1. W4Cr3 intermetallic [C2/m]: GGA-PBEsol mass density 15.15 g/cm³, mean nearest-neighbor separation 2.584 angstrom, a-axis length 9.029 angstrom, unit-cell edge length b 4.317 angstrom, lattice parameter c 5.036 angstrom, angle between the a and c axes of the conventional cell 95.32 deg
2. ZnBAlS4 [I-4]: LDA mass density 3.087 g/cm³, mean nearest-neighbor separation 2.016 angstrom, a-axis length 5.243 angstrom, lattice parameter c 9.057 angstrom, mean bond length between the B site and its 4 nearest neighbours 1.915 angstrom
3. TaNbP2 [Imm2]: GGA-PBEsol mass density 9.002 g/cm³, mean nearest-neighbor separation 2.514 angstrom
4. lanthanum gold germanide (LaAuGe) [P63mc]: GGA-PBEsol mass density 9.853 g/cm³, mean nearest-neighbor separation 2.779 angstrom, a-axis length 4.473 angstrom, lattice parameter c 7.946 angstrom, mean bond length between the La site and its 14 nearest neighbours 3.363 angstrom; vs experiment: a = 4.462, c = 8.161 Å (diffraction)
5. LiLaTi2O6 [Pmm2]: LDA mass density 4.929 g/cm³, mean nearest-neighbor separation 1.959 angstrom, a-axis length 3.838 angstrom, unit-cell edge length b 7.687 angstrom, lattice parameter c 3.855 angstrom, mean bond length between the Li site and its 12 nearest neighbours 2.654 angstrom
6. TiSiO4 [Pmma]: r²SCAN mass density 1.900 g/cm³, mean nearest-neighbor separation 1.675 angstrom, a-axis length 5.441 angstrom, unit-cell edge length b 5.638 angstrom, lattice parameter c 7.972 angstrom, mean bond length between the Ti site and its 4 nearest neighbours 1.798 angstrom
7. LiPdAl2 intermetallic [Fm-3m]: GGA-PBEsol mass density 4.989 g/cm³, mean nearest-neighbor separation 2.625 angstrom, a-axis length 6.062 angstrom, mean bond length between the Al site and its 8 nearest neighbours 2.625 angstrom; vs experiment: a = 6.046 Å (diffraction)
8. niobium antimonide (Nb3Sb) [Pm-3n], +0.8% isotropic strain within the (001) plane: GGA-PBEsol mass density 9.175 g/cm³, mean nearest-neighbor separation 2.696 angstrom, minimum first-shell distance around Nb 2.603 angstrom, first-shell Nb bond distance (max.) 3.226 angstrom, strain perpendicular to the (001) plane -0.549 %; vs experiment: unstrained Nb3Sb (β-W, Pm-3n): density = 9.126 g/cm³